Crystal	Space group	Case	Functional	Remark	Result	observed
P-gold monobromide	-	-	vdW-DF-C09	-	mean atomic volume 26.4 A^3/atom	volume 28.02 Å³/atom (diffraction)
CSiO₄	P6̄m2, #187	-	MACE-MPA-0 (machine-learned potential)	-	mean atomic volume 13.5 A^3/atom	-
kesterite copper zinc tin sulfide	-	ε_biax = +0.8% in the (001) plane	GGA-PBEsol	-	cell parameter a 5.425 Å; c 10.66 Å; calculated density 4.652 g/cm3; average distance from each atom to its closest neighbor 2.311 Å; distance from copper to the closest atom in its first coordination shell 2.284 Å; longest Cu–neighbour distance in the first coordination sphere 2.287 Å	unstrained Cu2ZnSnS4 (kesterite, I-4): a = 5.424, c = 10.861 Å, density 4.6 g/cm³ (X-ray density from cell and atomic weights, approximate)
Mo₂F₅	C2/c, #15	-	GGA-PBE	not the ground state; doubtful	average distance from the Mo site to its first coordination shell 2.070 Å	-
Sc₂TiLaO₆	I4̄2m, #121	-	MACE-MPA-0 (machine-learned potential)	-	mean atomic volume 12.3 A^3/atom	-
Pt₂GeSi	P2₁/m, #11	ε_biax = +1.5% in the (010) plane	GGA-PBE	-	mean atomic volume 16.4 A^3/atom	-
thortveitite-type cadmium diarsenate	C2/m, #12	(001) biaxial strain, ε∥ = +1.5%, ε⊥ = 0	HSE06@PBE	-	theoretical lowest direct bandgap 3.466 eV	-
Sn₂PbBaO₆	P4/mmm, #123	-	GGA-PBEsol	-	cell parameter a 4.096 Å; c 8.184 Å; calculated density 8.197 g/cm3; average distance from each atom to its closest neighbor 2.211 Å	-
AlBN₂	P3̄m1, #164	P = 6 GPa	PBE+D3(BJ)	-	me* 0.52 m₀	-
CoP2O6	P42/mnm	-	GGA-PBE	-	magnetic moment per atom 0.33 μB per atom	-
PdCoGe	P3m1, #156	-	DFT-LDA	-	magnetic moment per atom 0.26 μB per atom	-
CdPbSe2	P4/mmm	-	PET-OMat-S (machine-learned potential)	-	mean atomic volume 27.0 A^3/atom	-